DFT results

SevenNet-l3i5 (machine-learned potential) gives YLu2F9 (P-3m1) a C44 of 25.11 GPa. r2SCAN predicts that Sr2HfTiO6 (Pmm2) (+3% biaxial strain in the (010) plane, other dimensions held) (remark: doubtful) has a harmonic mean of the directional hole effective masses of 1.409 m_0. r2SCAN+SOC predicts that Ga3 N5 Sb2 (R3m) has a D(E) averaged from about 0.2 eV below to about 0.2 eV above EF of 0.157 states/eV per atom. PBE predicts that Ge2 S3 Se1 (Imm2) has a D(E) averaged from about 0.4 eV below to about 0.4 eV above EF of 0.177 states/eV per atom. PBE+U predicts that Cs2TlVF6 (R-3m) has a maximum site-projected spin moment of 1.890 μ_B. PBEsol predicts that Al2 Ga1 N4 Sc1 (Cm) has an electron effective mass of 0.28 m_0. PBEsol gives C1 Nb1 (Fm-3m) (on the lattice of VC) a bulk elastic modulus of 758 GPa. In experiments on unstrained C1 Nb1 (NaCl type, Fm-3m), the bulk modulus is 311 GPa. rigid-ion Morse (force field) predicts that theta-Al2O3 (C2/m) (-2.4% uniaxial strain along [001]) has a V/N of 9 Å³ per atom. When unstrained Al2O3 (C2/m) is measured, the volume is 9.37 Å³/atom (diffraction). rSCAN gives cubic double perovskite Sr2GaSbO6 (+2% biaxial strain in the (110) plane, other dimensions held) (remark: doubtful) a harmonic mean of the directional hole effective masses of 1.021 m_0. PBE predicts that Al4 Cu15 (P4/mmm) (-3% biaxial strain in the (001) plane) has a D(E) averaged from about 0.4 eV below to about 0.4 eV above EF of 0.304 states/eV per atom and a mean in-plane stress σ∥ (positive = tensile) of -5.023 GPa. PET-OMAD-S (machine-learned potential) predicts that a nanosheet of S1 Se1 W1 (+1.2% biaxial strain in its plane) (remark: without LO-TO splitting) has a top zone-centre optical mode of 410 cm⁻¹. r2SCAN gives C2 Ge2 Si3 Ta1 (Cmm2) (at 5 GPa) a calculated E_gap of 0.0 eV. r2SCAN predicts that a sheet of In2SeS (remark: doubtful) has an electron affinity χ of 4.4 eV. PBE+D3(BJ) gives Sb4 Se3 Te3 (P-1) (-1% biaxial strain in the (001) plane) (remark: doubtful: it relaxed to a cell whose proportions differ from the given one's by over 8%) an elastic strain energy of 1.451 meV/atom and a mean in-plane stress σ∥ (positive = tensile) of -0.785 GPa. vdW-DF-cx gives Au1 Ga1 Mo2 (P4/mmm) (remark: doubtful: it includes the strain energy of another functional's geometry) a ΔEf of 0.2 eV/atom. PBE gives L12 Ni3Pd (Pm-3m) a total magnetic moment per atom of 0.6 μ_B/atom. As measured, Ni0.75Pd0.25 (alloy, Fm-3m) has a saturation moment per atom of 0.59 μB.